Computed values

Calculations on a (001) film of CoPd (about 9 Å thick ({311} on the underlying cubic axes)) with GGA-PBEsol yield a lattice parameter a of 2.648 Å, a b of 8.806 Å, a mean distance to the closest neighbouring atom of 2.483 Å and a thickness t measured between outermost atomic centres of 7.236 Å.

Calculations on ordered AlAs0.5Sb0.5 in P-4m2 with GGA-PBEsol yield a lattice parameter a of 4.190 Å and a c of 5.926 Å.

With GGA-PBE, we obtain for Al2Co in P-3m1 a lattice parameter a of 2.749 Å, a c of 12.96 Å, a calculated density of 4.422 g/cm³, a mean distance to the closest neighbouring atom of 2.567 Å and a closest atom–atom distance of 2.442 Å.

With GGA-PBE, we obtain for a Cd dopant on a Mn site (Cd_Mn) in MnS in R-3m (1 in every 14 substituted) a lattice parameter a of 3.662 Å, a c of 8.894 Å, a ⟨dNN⟩ (dopant site, 6-fold coordination) of 2.675 Å and a relative change in volume per atom of 2.026 %.

With GGA-PBEsol, we obtain for CoFe2Mn in P4mm a lattice parameter a of 2.784 Å, a c of 5.609 Å, a calculated density of 8.616 g/cm³, a mean distance to the closest neighbouring atom of 2.407 Å and a closest atom–atom distance of 2.400 Å.

With GGA-PBE, we obtain for ordered Ge0.25Si0.75O2 in Immm a lattice parameter a of 5.497 Å, a b of 6.050 Å, a c of 6.104 Å, a calculated density of 4.660 g/cm³, a mean distance to the closest neighbouring atom of 1.789 Å and a closest atom–atom distance of 1.772 Å.

Calculations on As substituting for Te in PbSnSTe in R3m (1 in 7) with GGA-PBE yield a lattice parameter a of 4.361 Å, a c of 21.49 Å, a ⟨dNN⟩ (dopant site, 6-fold coordination) of 3.011 Å and a relative change in volume per atom of -1.737 %.

With GGA-PBEsol, we obtain for a Te dopant on a Cl site (Te_Cl) (next to 3 Hf and 3 N) in a sheet of ordered Hf0.5Zr0.5NCl (1 in every 8 substituted) a lattice parameter a of 3.572 Å, a thickness t measured between outermost atomic centres of 6.676 Å, a ⟨dNN⟩ (dopant site, 6-fold coordination) of 3.242 Å and a relative change in area per atom of 0.131 %.

Calculations on HfTaSe2Te2 in Pm with PBE+D3(BJ) yield a lattice parameter a of 6.329 Å, a b of 3.646 Å, a c of 6.356 Å, a calculated density of 8.747 g/cm³, a mean distance to the closest neighbouring atom of 2.680 Å and a lattice angle β of the conventional cell of 90.03 degrees.

Calculations on fluorite CaF2 with GGA-PBE yield a lattice parameter a of 5.511 Å, a calculated density of 3.098 g/cm³, a mean distance to the closest neighbouring atom of 2.387 Å and a Ca–neighbour distance averaged over the 8 closest atoms of 2.387 Å. Experimentally, CaF2 (Fm-3m) has a = 5.463 Å and a density of 3.18 g/cm³ (CaF2 type).

With GGA-PBE, we obtain for Nb2TiCN2 in I4mm a lattice parameter a of 3.111 Å and a c of 13.16 Å.

Calculations on As substituting for S in Al2SeS in P-6m2 (1 in 18) with PBE+D3(BJ) yield a lattice parameter a of 3.654 Å, a c of 15.94 Å, a ⟨dNN⟩ (dopant site, 3-fold coordination) of 2.415 Å and a relative change in volume per atom of 0.009 %.

With GGA-PBEsol, we obtain for a B dopant on a C site (B_C) in FeMnC2O6 in R-3 (1 in every 8 substituted) (remark: not the ground state) a lattice parameter a of 4.711 Å, a c of 15.18 Å, a ⟨dNN⟩ (dopant site, 3-fold coordination) of 1.381 Å and a relative change in volume per atom of -0.168 %.

Calculations on PtCoGeSi in P21 with GGA-PBEsol yield a lattice parameter a of 4.827 Å, a b of 4.542 Å, a c of 4.923 Å, a calculated density of 11.06 g/cm³, a mean distance to the closest neighbouring atom of 2.376 Å and a lattice angle β of the conventional cell of 99.39 degrees.

Calculations on a Pb dopant on an In site (Pb_In) (next to 1 As and 3 P) in ordered InP0.5As0.5 in R3m (1 in every 14 substituted) with GGA-PBE yield a lattice parameter a of 4.317 Å and a ⟨dNN⟩ (dopant site, 4-fold coordination) of 2.761 Å.

With GGA-PBE, we obtain for Y2O3 in R-3c a lattice parameter a of 5.805 Å, a c of 15.19 Å, a calculated density of 5.075 g/cm³, a mean distance to the closest neighbouring atom of 2.245 Å and a closest atom–atom distance of 2.245 Å. Experiment gives Y2O3 (cubic, Ia-3) a density of 5.03 g/cm³ (theoretical density).

With rVV10, we obtain for a Ge dopant on an In site (Ge_In) (4-fold site) in In2Zn3Te6 in P3m1 (1 in every 6 substituted) a lattice parameter a of 4.381 Å, a c of 21.49 Å, a ⟨dNN⟩ (dopant site, 4-fold coordination) of 2.868 Å and a relative change in volume per atom of -0.455 %.

With GGA-PBE, we obtain for L12 NiFe3 a lattice parameter a of 3.593 Å, a calculated density of 8.100 g/cm³, a mean distance to the closest neighbouring atom of 2.541 Å and a closest atom–atom distance of 2.541 Å.

With GGA-PBE, we obtain for Al3N2P in Imm2 a lattice parameter a of 3.344 Å, a b of 10.14 Å and a c of 4.716 Å.

With GGA-PBEsol, we obtain for a Te dopant on an As site (Te_As) in icosahedral boron arsenide (B6As) (1 in every 4 substituted) a lattice parameter a of 6.196 Å, a c of 11.96 Å, a ⟨dNN⟩ (dopant site, 3-fold coordination) of 2.113 Å and a relative change in volume per atom of 3.056 %.

Calculations on Sn2SiGe3 in P3m1 with GGA-PBE yield a lattice parameter a of 4.216 Å and a c of 21.19 Å.

With GGA-PBEsol, we obtain for a Ni dopant on an Ag site (Ni_Ag) (site 2 of 2) in ordered KAgSi0.5Ge0.5O3 in C2 (1 in every 6 substituted) a lattice parameter a of 6.166 Å, a b of 10.87 Å, a c of 5.194 Å, a ⟨dNN⟩ (dopant site, 2-fold coordination) of 1.948 Å and a relative change in volume per atom of -2.335 %.

Calculations on body-centered cubic Mg with GGA-PBEsol (remark: doubtful) yield a lattice parameter a of 3.550 Å and a mean distance to the closest neighbouring atom of 3.075 Å.

Calculations on ZnMgHF3 in Cmcm with GGA-PBEsol yield a lattice parameter a of 6.618 Å, a b of 6.170 Å, a c of 6.333 Å, a calculated density of 3.793 g/cm³, a mean distance to the closest neighbouring atom of 1.855 Å and a closest atom–atom distance of 1.629 Å.

Calculations on NbFeSb in F-43m with GGA-PBE yield a lattice parameter a of 5.954 Å, a calculated density of 8.514 g/cm³, a mean distance to the closest neighbouring atom of 2.578 Å and a closest atom–atom distance of 2.578 Å. In experiments on it, a = 5.956 Å (300 K, powder XRD).

Calculations on an In dopant on a Si site (In_Si) in 3C-SiC (1 in every 16 substituted) with GGA-PBEsol yield a lattice parameter a of 4.398 Å, a ⟨dNN⟩ (dopant site, 4-fold coordination) of 2.134 Å and a relative change in volume per atom of 3.001 %.

With r²SCAN+D3(BJ), we obtain for ordered Sn0.75Ge0.25SSe in P-3m1 a lattice parameter a of 3.686 Å and a c of 24.17 Å.

With GGA-PBEsol, we obtain for an In dopant on a Zn site (In_Zn) in ordered Mg0.5Zn0.5O in Pmn21 (1 in every 8 substituted) a lattice parameter a of 3.293 Å, a b of 5.665 Å, a c of 5.223 Å, a ⟨dNN⟩ (dopant site, 4-fold coordination) of 2.107 Å and a relative change in volume per atom of 2.751 %.

Calculations on ordered CdSe0.2Te0.8 in Cm with GGA-PBE yield a lattice parameter a of 15.32 Å, a b of 4.626 Å and a c of 11.31 Å.

With GGA-PBE, we obtain for NaBr in R-3m (+1.5% biaxial strain in the (111) plane) a lattice parameter a of 4.322 Å and a c of 10.35 Å.

With rev-vdW-DF2, we obtain for GeSb2Te4 in R3m a lattice parameter a of 4.282 Å and a c of 41.23 Å.

Calculations on ordered GaSe0.75S0.25 in P3m1 with PBE+D3(BJ) yield a lattice parameter a of 3.737 Å and a c of 15.84 Å.